Calculated properties

Crystal	Symmetry	System	lab value	Theory	Remark	Result
orthorhombic ordered Mg0.4Zn0.6O	Imm2	-4.5% strain along [100], no Poisson relaxation	Mg0.4Zn0.6O (alloy, wurtzite, P63mc): optical gap 4.35 eV (film, 298 K, direct-gap plot, excitonic edge, barrier layer, optical transmittance)	DFT-PBE	-	calculated band-gap energy 1.54 eV
rhombohedral SnSi6C7	R3m	-	-	DFT-PBE	-	hole effective mass (harmonic mean over directions) 0.607 m_e
tetragonal La2NiSiTe6	P4/mmm	-	-	PET-OMat-S (machine-learned potential)	-	formation enthalpy -0.54 eV per atom
cubic FeAu3	Pm-3m	-	-	WC	not the ground state	K0 173 GPa
monoclinic Nb2Se5	P2/m	-	-	SevenNet-0 (machine-learned potential)	without LO-TO splitting	highest optical phonon frequency at Γ 274 cm⁻¹
trigonal ordered NbS1.5Se0.5	P-3m1	-	-	PBE+D3(BJ)	-	density 5.173 g/cm³; nearest-neighbor distance averaged over all atoms 2.485 Å; lattice constant a 3.335 Å; lattice parameter c 24.06 Å
orthorhombic ScTi3C4	Cmmm	+3% isotropic strain within the (010) plane	-	TPSS	-	N(E) within ~0.2 eV of EF 0.273 states/eV per atom
tetragonal GaPO4	I-4	-	GaPO4 (P3121): volume 12.60 Å³/atom (173 K, diffraction)	PBE+D3	-	atomic volume 14.7 A^3/atom
ZrSnTe4	-	sheet	-	hybrid DFT (HSE06)	doubtful: this k-mesh is coarse for a metal	work function Φ 5.49 eV
monoclinic EuSrO2	P2/m	-	-	HSEsol	-	highest spin magnetic moment among all atomic sites 6.754 Bohr magnetons
rhombohedral MoRe3S4Te4	R3m	-	-	DFT (LDA)	-	atomic volume 20.7 A^3/atom
CaMn2As2	P-3m1	+2% biaxial strain in the (0001) plane	-	rSCAN	-	magnetic moment per atom 0.00 μB/atom
triclinic K2Si4O9	P-1	-2.4% strain along [100], no Poisson relaxation	-	DFT-PBEsol	-	nearest-neighbor distance averaged over all atoms 1.745 Å; shortest K nearest-neighbour distance 2.630 Å; longest K–neighbour distance in the first coordination sphere 3.059 Å
tetragonal YScPb	I4/mmm	-	-	DFT (r2SCAN)	-	N(E) within ~0.2 eV of EF 1.177 states/eV per atom
monoclinic GePb3	P2/m	-	-	DFT (r2SCAN)	-	atomic volume 29.3 A^3/atom
PbGePAs	R3m	-	-	DFT (LDA)	-	atomic volume 27.7 A^3/atom